DFT results

Formula  Space group  Case  Method  E_vac − EF [eV]  measured
HfNi5  F-43m  (111) surface, ending in 3 Ni over Hf  r2SCAN  4.84  -
Pt3In7  Im-3m  (111) surface, ending in In over Pt3In3  r2SCAN  3.99  -
ErFe4Al8  I4/mmm  (101) surface, ending in ErFe2Al2 over Al  r2SCAN  3.96  -
ordered Zr₀.₂₅Ti₀.₇₅Sb(01-12) surface  R3  a half-occupied layer of Sb termination above Sb and TiSb  r2SCAN  4.54  -
Li₂MgIr(110) surface  P-43m  Li₄Mg₂Ir₂ termination above Li  r2SCAN  3.69  -
Sr5In2Bi6  Pbam  (120) surface, ending in SrBi over 2 Bi  r2SCAN+rVV10  4.00  -
HfNbCoSi₂(100) surface  C2/m  Hf termination above Si  r2SCAN  3.81  -
ScCuGe(11-21) surface  P-62m  2 Ge termination above 2 Sc  r2SCAN  4.28  -
YNiGa(100) surface  Pnma  Ga termination above Ni  r2SCAN  4.43  -
HfRh₄Zn₃(101) surface  P4/mmm  2 Rh termination above HfZn  r2SCAN  4.32  -
La6In2CO  Fm-3m  (111) surface, ending in half a plane of O over La3In  r2SCAN  3.14  -
HoCuIn(11-21) surface  P-62m  CuIn termination above Ho  r2SCAN  4.12  -
Ca₃ScAl₈(0001) surface  R3m  a half-occupied layer of Ca termination above Al, Ca, 3 Al and Ca  r2SCAN  3.11  -
LaNi₂Rh₃(10-11) surface  P6/mmm  a half-occupied layer of Ni termination above LaRh₂  r2SCAN  3.89  -
PrRh₂P₂(100) surface  P4/nmm  PrRh₂P₂ termination above PrRh₂P₂  r2SCAN  3.97  -
Ti₅Si₄(100) surface  P4₁2₁2  Si termination above a half-occupied layer of Ti and Ti₂Si  r2SCAN  4.21  -
LaY₄In₅(110) surface  P4/mmm  LaY₄In₅ termination above LaY₄In₅  r2SCAN  3.43  -
Nb₆RhPd(100) surface  Pm-3  Nb termination above Nb₂Rh  r2SCAN  3.86  -
La6SiSe2S3  C2/m  (001) surface, ending in La over Se  r2SCAN+rVV10  3.08  -
SrMgPdSn₂(001) surface  P4/nmm  Sr termination above Sn  r2SCAN  2.34  -
Co₂Ni₃Cu(001) surface  P4/mmm  Cu termination above Ni  r2SCAN  4.67  -
Sr₆Mg₂₃(111) surface  Fm-3m  Mg termination above 3 Mg  r2SCAN  3.41  -
CaPd₂P₂(001) surface  I4/mmm  2 Pd termination above P  r2SCAN  4.25  -
Bi-II(001) surface  -  Bi termination above Bi  r2SCAN+rVV10  4.05  Bi (rhombohedral, R-3m): work function = 4.34 eV
YAlSi₂(0001) surface  P-3m1  Al termination above Si  r2SCAN  4.25  -
Cu₃AsSe₂S₂(001) surface  C2  Cu termination above Se  r2SCAN  4.49  -
Pd2B  Pnnm  (110) surface, ending in Pd over Pd and 2 B  r2SCAN  4.34  -
Y₂CoRu₃(01-12) surface  R-3m  CoRu termination above Y  r2SCAN  3.97  -
La₂Al₃Ge₄(010) surface  Cmce  Ge termination above Al  r2SCAN  5.08  -
SrFeCoGe₂(103) surface  I-4m2  a half-occupied layer of Fe termination above Co  r2SCAN  3.52  -
1T-TaS₂(0001) surface  -  S termination above Ta  r2SCAN+rVV10  5.20  TaS2 (P-3m1): work function = 5.2 eV
KNbS₂(10-10) surface  P6₃/mmc  a half-occupied layer of KNb termination above S  r2SCAN  2.75  -